First-principles data

| Compound | Symmetry | Case | Method | Remark | Result | measured |
|---|---|---|---|---|---|---|
| matlockite-type BaFCl | - | - | vdW-DF2 | - | lowest zone-center optical phonon frequency (negative if imaginary) 80.20 1/cm | - |
| scandium gallium aluminum nitride Sc2GaAl2N5 | R-3m, #166 | - | DFT (PBEsol) | - | lowest zone-center optical phonon frequency (negative if imaginary) 108.3 1/cm; average high-frequency dielectric constant 8.583; directionally averaged long-wavelength refractive index 2.930 | - |
| As2STe2 | R3m, #160 | - | PET-OMAD-S+D3(BJ) (machine-learned potential) | - | lowest zone-center optical phonon frequency (negative if imaginary) 54.84 1/cm | - |
| CaCd2P2 | P-3m1 | - | DFT (PBE) | - | lowest zone-center optical phonon frequency (negative if imaginary) 74.08 1/cm | - |
| Cd4Zn4S7Se | P3m1, #156 | - | PET-OMat-S (machine-learned potential) | - | lowest zone-center optical phonon frequency (negative if imaginary) 23.82 1/cm | - |
| Nb2ZrGeO8 | Pmm2, #25 | - | PET-OMat-S (machine-learned potential) | - | lowest zone-center optical phonon frequency (negative if imaginary) -120.6 1/cm | - |
| bixbyite In2O3 | Ia-3 | - | DFT (r2SCAN) | - | lowest zone-center optical phonon frequency (negative if imaginary) 98.10 1/cm; average high-frequency dielectric constant 4.324; directionally averaged long-wavelength refractive index 2.079; birefringence n_∥ − n_⊥ relative to the optic axis 0.000 | electronic permittivity 3.95, refractive index 2.1 |
| CdHgS2 | P3m1 | - | DFT (LDA) | - | lowest zone-center optical phonon frequency (negative if imaginary) 31.83 1/cm | - |
| Ru-Cu-Al compound RuCuAl2 | P4/mmm, #123 | biaxially strained by -3% in the (100) plane | DFT (PBEsol) | - | lowest zone-center optical phonon frequency (negative if imaginary) 155.6 1/cm | - |
| calcium lead aluminum sulfide CaPbAl4S8 | P422, #89 | - | PET-MAD-S 1.6 (machine-learned potential) | - | lowest zone-center optical phonon frequency (negative if imaginary) 37.14 1/cm | - |
| 4H-SiC | P63mc | -3.6% biaxial strain in the (0001) plane | DFT (PBEsol) | - | lowest zone-center optical phonon frequency (negative if imaginary) 186.4 1/cm; average high-frequency dielectric constant 7.126; directionally averaged long-wavelength refractive index 2.670; birefringence n_∥ − n_⊥ relative to the optic axis 0.112 | SiC (4-layer polytype, P63mc): size of the birefringence 0.0543 (doped, at 584 nm, interference fringes in a prism); unstrained SiC (4-layer polytype, P63mc): electronic permittivity 6.56 (in the basal plane, long-wavelength limit of Cauchy fit to measured indices); unstrained SiC (4H, P63mc): refractive index 2.7 |
| V-Al compound VAl | P-6m2, #187 | cell parameters taken from TiAl | PET-OMat-S (machine-learned potential) | - | lowest zone-center optical phonon frequency (negative if imaginary) 179.5 1/cm | - |
| ordered TiSi0.5Ge0.5 | C2/m, #12 | biaxially strained by +2% in the (001) plane, cell otherwise fixed | PET-MAD-S 1.6 (machine-learned potential) | - | lowest zone-center optical phonon frequency (negative if imaginary) 37.39 1/cm | - |
| ordered AlP0.5Sb0.5 | P3m1, #156 | - | DFT (PBE) | - | lowest zone-center optical phonon frequency (negative if imaginary) 68.99 1/cm | - |
| potassium zinc bismuth arsenide K4ZnBiAs | R3m, #160 | biaxially strained by +1% in the (10-10) plane | DFT (PBE) | - | lowest zone-center optical phonon frequency (negative if imaginary) 25.84 1/cm | - |
| ordered LiCl0.8Br0.2 | I4/mmm, #139 | pressure: 16 GPa | DFT (PBEsol) | - | lowest zone-center optical phonon frequency (negative if imaginary) 78.30 1/cm | - |
| barium strontium ruthenium oxide BaSrRu2O6 | Imm2, #44 | - | SevenNet-0 (machine-learned potential) | - | lowest zone-center optical phonon frequency (negative if imaginary) 47.53 1/cm | - |
| C | R-3m | -2% biaxial strain in the (0001) plane | DFT (LDA) | - | lowest zone-center optical phonon frequency (negative if imaginary) 29.88 1/cm | - |
| ordered Si0.5Ge0.5 | P-6m2, #187 | -1.6% uniaxial strain parallel to [11-20] | DFT (PBE) | - | lowest zone-center optical phonon frequency (negative if imaginary) 52.05 1/cm | - |
| HfSnGe2O8 | Cmm2, #35 | biaxially strained by +0.75% in the (001) plane | DFT (PBEsol) | - | lowest zone-center optical phonon frequency (negative if imaginary) 97.18 1/cm; average high-frequency dielectric constant 4.638; directionally averaged long-wavelength refractive index 2.154 | - |
| Sc3Tl | Pm-3m | - | SevenNet-l3i5 (machine-learned potential) | - | lowest zone-center optical phonon frequency (negative if imaginary) 90.42 1/cm | - |
| Mg3CTe | Pm-3m | +1.6% biaxial strain in the (001) plane | DFT (PBEsol) | - | lowest zone-center optical phonon frequency (negative if imaginary) 108.4 1/cm | - |
| Al4B4P5As3 | P3m1, #156 | - | MACE-MPA-0 (machine-learned potential) | - | lowest zone-center optical phonon frequency (negative if imaginary) 39.40 1/cm | - |
| Fe2MnPd3Ni2 | Pmmm | - | MACE-MPA-0 (machine-learned potential) | not the ground state | lowest zone-center optical phonon frequency (negative if imaginary) 108.5 1/cm | - |
| niobium chromium oxide NbCr3O8 | Pm, #6 | - | PET-OMat-S (machine-learned potential) | - | lowest zone-center optical phonon frequency (negative if imaginary) -30.88 1/cm | - |
| Li-Pd-In compound Li2PdIn | F-43m, #216 | cell parameters taken from Li2PdAl | DFT (PBE) | - | lowest zone-center optical phonon frequency (negative if imaginary) 184.6 1/cm | - |
| tin silicide SnSi13 | R3, #146 | - | GFN1-xTB (tight binding) | - | lowest zone-center optical phonon frequency (negative if imaginary) 91.14 1/cm | - |
| ordered RuGe0.25Si0.75 | R3, #146 | - | DFT (PBEsol) | - | lowest zone-center optical phonon frequency (negative if imaginary) 149.8 1/cm | - |
| BaB6 | Pm-3m | -1.5% biaxial strain in the (111) plane | revPBE+D3(BJ) | - | lowest zone-center optical phonon frequency (negative if imaginary) 192.6 1/cm | - |
| WMoSi4 | Cmmm | +3% biaxial strain in the (100) plane | PET-OMAD-S (machine-learned potential) | - | lowest zone-center optical phonon frequency (negative if imaginary) 158.4 1/cm | - |
| zinc-blende GaBi | F-43m, #216 | biaxially strained by -3% in the (110) plane, cell otherwise fixed | RPBE | - | lowest zone-center optical phonon frequency (negative if imaginary) 180.8 1/cm | - |
| Mn-Fe-Co compound MnFeCo | P3m1, #156 | - | MACE-MPA-0 (machine-learned potential) | - | lowest zone-center optical phonon frequency (negative if imaginary) 99.07 1/cm | - |